According to DFT-r2SCAN, Cr5Rh in P4/mmm (remark: doubtful) has a mean atomic volume of 13.2 Å³ per atom.
According to DFT-r2SCAN, Ca2Ti2S3O3 in Fmm2 has a mean atomic volume of 16.0 Å³ per atom.
At the r2SCAN+SOC level, Sc6MoAs2 in P-62m shows a mean atomic volume of 20.7 Å³ per atom.
At the SevenNet-0 (machine-learned potential) level, LaCuIrGe2 in I-4m2 shows a mean atomic volume of 19.0 Å³ per atom.
At the PBEsol+D3(BJ) level, Cu3AlGa2Te6 in P31m shows a mean atomic volume of 26.0 Å³ per atom.
According to SevenNet-l3i5 (machine-learned potential), CsAlBiH in P3m1 has a mean atomic volume of 31.8 Å³ per atom.
At the DFT-r2SCAN level, V3Mn in Fm-3m shows a mean atomic volume of 12.3 Å³ per atom.
According to DFT-PBEsol, In12Se3S in R-3m has a mean atomic volume of 25.5 Å³ per atom.
According to SevenNet-l3i5 (machine-learned potential), Y5Ir4Ni in P4/mmm has a mean atomic volume of 20.2 Å³ per atom.
According to r2SCAN+rVV10, Mg8Ag6AlGa in I4/mmm has a mean atomic volume of 18.0 Å³ per atom.
At the PET-MAD-S 1.6 (machine-learned potential) level, CaSn3Se4 in Pm-3m shows a mean atomic volume of 27.2 Å³ per atom.
According to DFT-r2SCAN, Co4Al3Si in R3 has a mean atomic volume of 11.4 Å³ per atom.
According to DFT-r2SCAN, Cu4TiGeSe6 in Cm has a mean atomic volume of 21.6 Å³ per atom.
According to DFT-PBEsol, Sc3CoIn3Ge2 in P-62m has a mean atomic volume of 18.7 Å³ per atom.
According to DFT-PBEsol, YRhZn2Cd2 in Imm2 has a mean atomic volume of 17.5 Å³ per atom.
According to DFT-PBEsol, Zr4HfTaMo2C8 in C2/m has a mean atomic volume of 11.7 Å³ per atom.
According to DFT-HSE06, SnO in P212121 has a mean atomic volume of 20.1 Å³ per atom. In the lab, SnO (P4/nmm) shows a volume of 17.46 Å³/atom (diffraction).
According to DFT-PBEsol, LaSc2Al3 in P4/mmm has a mean atomic volume of 21.2 Å³ per atom.
At the optB88-vdW level, Cs4Bi2O5 in Cm shows a mean atomic volume of 28.1 Å³ per atom.
At the DFT (LDA) level, NaSr2O6I in Fm-3m shows a mean atomic volume of 12.8 Å³ per atom.
According to DFT-PBEsol, AlGa3AsSb3 in Cm has a mean atomic volume of 27.3 Å³ per atom.
According to SevenNet-0 (machine-learned potential), SrTiN2 in P4/nmm has a mean atomic volume of 14.8 Å³ per atom.
At the DFT-r2SCAN level, Pd2Cu2Sn in C2/m shows a mean atomic volume of 14.7 Å³ per atom.
According to MACE-MPA-0 (machine-learned potential), Sc2Ti2Sn2O in I4/mmm has a mean atomic volume of 19.0 Å³ per atom.
At the DFT-PBEsol level, YF3 in P-3c1 shows a mean atomic volume of 11.3 Å³ per atom. Experiment gives YF3 (Pnma) a volume of 11.96 Å³/atom (diffraction).
According to DFT-PBEsol, Hg2Ge2P3As in C2 has a mean atomic volume of 23.0 Å³ per atom.
At the DFT-PBEsol level, Yb6O6Se2S in P-31m shows a mean atomic volume of 15.6 Å³ per atom.
According to SevenNet-0 (machine-learned potential), Sc3Pd2Al2Ga2 in Pm has a mean atomic volume of 18.0 Å³ per atom.
According to DFT-r2SCAN, Mg6Zn2SeS5Te2 in Fmm2 has a mean atomic volume of 24.5 Å³ per atom.
According to DFT-HSE06, Ba2SrZn3O6 in C2 has a mean atomic volume of 16.3 Å³ per atom.
According to PET-MAD-S 1.6 (machine-learned potential), ScHfCu in I4mm has a mean atomic volume of 18.9 Å³ per atom.
At the DFT-PBEsol level, LaTeO4F in C2/m shows a mean atomic volume of 18.4 Å³ per atom.